## CaCdHg6S8 (P-42m)
HSE06@PBE results
calculated energy band gap: 1.0 eV

## ordered BeI1.25Br0.75 (P1, no. 1)
PET-MAD-S 1.6+D3(BJ) (machine-learned potential) results
volume: 32 Å3/atom

## W2MoVS8 (Pmm2, no. 25), -2% [001] uniaxial strain
GFN1-xTB (tight binding) results
density of states N(E) averaged over approximately EF ± 0.4 eV: 0.425 states/eV per atom
ΔE vs. the undeformed cell: 3.257 meV/atom
applied uniaxial stress (σ > 0 for tension): -3.256 GPa

## Ca2FeSbO6 (P2_1/m, no. 11), under 1.5 GPa
DFT-PBE results
remark: not the ground state
density of states N(E) averaged over approximately EF ± 0.4 eV: 0.197 states/eV per atom
spin polarization near EF: -48.52 %
largest on-site spin moment: 3.738 μ_B

## vacancy-ordered double perovskite K2PtBr6 (Fm-3m)
DFT-PBEsol results
calculated Eg (direct): 0.953 eV

## Mg2CdSn5O8 (Pm, no. 6), under 6 GPa
r²SCAN+D3(BJ) results
calculated energy band gap: 0.0 eV

## InS, sheet, +0.5% biaxial strain in its plane
DFT-PBE results
directionally averaged hole effective mass (harmonic mean): 0.553 m0

## ScGaAl2O6 (R3), +1.5% biaxial strain in the (0001) plane
DFT (LDA) results
calculated Eg (direct): 3.772 eV

## LiLaSn2O6 (Pmm2)
DFT (LDA) results
volume: 13 Å3/atom

## GaAlNAs (Pmm2, no. 25)
DFT-PBE results
lattice parameter a: 3.519 angstrom
b-axis lattice constant: 3.678 angstrom
length of lattice vector c: 5.125 angstrom
calculated density: 4.647 g/cm³
mean nearest-neighbour (NN) spacing: 2.115 angstrom
minimum distance from N to its nearest neighbors: 1.974 angstrom

## ordered Zr0.25Ti0.75O2 (P-4m2, no. 115), +1.5% [110] uniaxial strain
PBE+U results
calculated energy band gap: 2.5 eV

## NaLaPb2O6 (P4/mmm, no. 123)
DFT-PBEsol results
calculated energy band gap: 0.0 eV

## Sr2HfSnS6 (P-3m1, no. 164)
MACE-MPA-0 (machine-learned potential) results
remark: without LO-TO splitting
highest phonon wavenumber at q = 0 (without LO–TO splitting): 360 cm^-1

## Ta2O5 (Cmmm), +2.4% uniaxial strain along [010], other dimensions held
PBE+rVV10L results
calculated Eg (direct): 2.863 eV
experiment: unstrained Ta2O5 (Amm2): band gap = 4.0 eV (powder, diffuse reflectance)

## half-Heusler MgAuSn (F-43m), -1.2% uniaxial strain along [110]
PET-OMAD-S (machine-learned potential) results
volume: 22 Å3/atom
experiment: unstrained MgAuSn (F-43m): volume = 21.95 Å³/atom (diffraction)

## NaLaHf2O6 (I-42m, no. 121)
DFT-r2SCAN results
calculated Eg (direct): 4.620 eV